r2SCAN meta-GGA predicts that Sc3Zr3In2 [Pmmm] has an atomic volume of 23 Å^3/atom. r2SCAN meta-GGA predicts that RhV12Si3 [#47] has an atomic volume of 13 Å^3/atom. In the lab, Ga2SrTe4 (Cccm) shows a volume of 32.54 Å³/atom (diffraction). r²SCAN+rVV10 predicts that Ga2SrTe4 [#87] has an atomic volume of 34 Å^3/atom. r2SCAN meta-GGA predicts that SrCeV2O8 [I-4m2] has an atomic volume of 14 Å^3/atom. r2SCAN meta-GGA predicts that W3NpCs2O12 [#166] has an atomic volume of 16 Å^3/atom. r²SCAN+rVV10 gives ScPaSr2Sb4 [#10] an atomic volume of 32 Å^3/atom. r²SCAN+rVV10 gives Tl3(SeH)4 [P-1] an atomic volume of 23 Å^3/atom. r²SCAN+rVV10 gives HoLa2Na3Se6 [#12] an atomic volume of 27 Å^3/atom. r2SCAN meta-GGA gives In4Ni2Mg [#166] an atomic volume of 21 Å^3/atom. r²SCAN+rVV10 predicts that ZnIr2Te4 [Fd-3m] has an atomic volume of 25 Å^3/atom. r2SCAN meta-GGA predicts that CeRb3F8 [#139] has an atomic volume of 20 Å^3/atom. r2SCAN meta-GGA gives Cu2BaP2 [#139] an atomic volume of 19 Å^3/atom. In the lab, La5C2Br9 (Pnma) shows a volume of 28.99 Å³/atom (293 K, diffraction). r²SCAN+rVV10 gives La5C2Br9 [Pnma] an atomic volume of 29 Å^3/atom. In experiments on CoF3 (R-3c), the volume is 12.09 Å³/atom (diffraction). r²SCAN+U gives CoF3 [#140] an atomic volume of 14 Å^3/atom. r2SCAN meta-GGA gives FeCaOSe [#36] an atomic volume of 19 Å^3/atom. r2SCAN meta-GGA predicts that SnZn2La8 [#12] has an atomic volume of 32 Å^3/atom. r2SCAN meta-GGA predicts that CaC2-type LuC2 has an atomic volume of 13 Å^3/atom. r²SCAN+rVV10 predicts that AuBa2 [#164] has an atomic volume of 49 Å^3/atom. r²SCAN+rVV10 predicts that SrPuH2Cl8 [C2/m] has an atomic volume of 27 Å^3/atom. r2SCAN meta-GGA predicts that Co4NbTi5 [#123] has an atomic volume of 14 Å^3/atom. r²SCAN+U+rVV10 gives MnCu2Cs3Br9 [#164] an atomic volume of 29 Å^3/atom. r2SCAN meta-GGA predicts that ReGaSi [P4/nmm] has an atomic volume of 14 Å^3/atom. In the lab, In (I4/mmm) shows a volume of 25.49 Å³/atom (diffraction). r2SCAN meta-GGA predicts that fcc In has an atomic volume of 26 Å^3/atom. r2SCAN meta-GGA gives NiBi [Cmcm] an atomic volume of 19 Å^3/atom. r2SCAN meta-GGA predicts that TiSc2 [#12] has an atomic volume of 22 Å^3/atom. r2SCAN meta-GGA gives Al4Ga2NiLa [#123] an atomic volume of 18 Å^3/atom. r2SCAN meta-GGA predicts that CuScAs2 [#139] has an atomic volume of 17 Å^3/atom. Experiment gives SmRhIn (P-62m) a volume of 21.57 Å³/atom (diffraction). r2SCAN meta-GGA gives SmRhIn [P-62m] an atomic volume of 22 Å^3/atom. r²SCAN+rVV10 gives PaRb2I4Br2 [#12] an atomic volume of 42 Å^3/atom. r²SCAN+rVV10 gives C20H16N4O16Pr2 [#2] an atomic volume of 10 Å^3/atom. r²SCAN+rVV10 gives Tl3SCl [#12] an atomic volume of 30 Å^3/atom. r2SCAN meta-GGA predicts that Pd8Fe2Zr [#12] has an atomic volume of 15 Å^3/atom.